Computed values

Si2CSn (space group Fmm2), +3% biaxial strain in the (010) plane by HSE06 -> theoretical bandgap energy 0.26 eV
yttrium scandium aluminum nitride (YSc₂Al₃N₆) (space group #164) by rMS-RPBEl -> theoretical bandgap energy 0.31 eV
ZnGePAs (space group #24) by HSE06 -> theoretical bandgap energy 1.68 eV
hafnium zirconium phosphide (Hf₂Zr₂P) (space group #164) by r2SCAN+rVV10 -> theoretical bandgap energy 0.00 eV
Pb3GeSn2S2Se4 (space group Amm2) by HSE06 -> theoretical bandgap energy 0.50 eV
BaLaTeS (space group C2/m) by vdW-DF3-opt2 -> theoretical bandgap energy 0.00 eV
BeCuAgGeSe₄ (space group #82) by HISS -> theoretical bandgap energy 1.33 eV
niobium tungsten oxide (Nb₃WO₈) (space group #221), under uniaxial strain of +2.4% in the [111] direction by r2SCAN+SOC -> theoretical bandgap energy 0.00 eV
cesium copper selenide (CsCuSe) (space group #63), under uniaxial strain of +1.2% in the [100] direction by PBE0+SOC -> theoretical bandgap energy 3.40 eV
strontium ruthenium iridium arsenide (SrRuIrAs₂) (space group #119), lattice fixed to that of BaRuIrAs₂ by OFR2 -> theoretical bandgap energy 0.00 eV
Sc₃Ir₃Co₃Al₂In (space group #44) by HSE12s -> theoretical bandgap energy 0.00 eV
gadolinium niobium oxide (GdNbO₄) (space group #141), lattice fixed to that of GdVO₄ by PBEsol+SOC -> theoretical bandgap energy 3.78 eV; vs experimental value: unstrained GdNbO4 (monoclinic fergusonite, C2/c): band gap = 4.93 eV (powder, UV-vis diffuse reflectance)
ordered In₀.₂₅Al₀.₇₅Sb (space group #121), (100)-plane biaxial strain: -1% by HSE06 -> theoretical bandgap energy 1.58 eV
SnB₂TiO₆ (space group #148), (112̄0)-plane biaxial strain: -1.6% by HISS -> theoretical bandgap energy 3.46 eV
Cd₄SnS₄Te (space group #160) by revTPSS -> theoretical bandgap energy 0.00 eV
ytterbium ruthenium silicide (YbRu₂Si₂) (space group #139) by optB88-vdW (remark: 4f levels left out) -> theoretical bandgap energy 0.00 eV